Calculated properties

According to LDA, ScAlN2 [#166] ((0001) biaxial strain, ε = -0.8%) has an electron band mass of 0.35 m0.
When BN (F-43m) is measured, the volume is 5.91 Å³/atom (diffraction). According to PBEsol, wurtzite boron nitride has an atomic volume of 5.9 Å³/atom.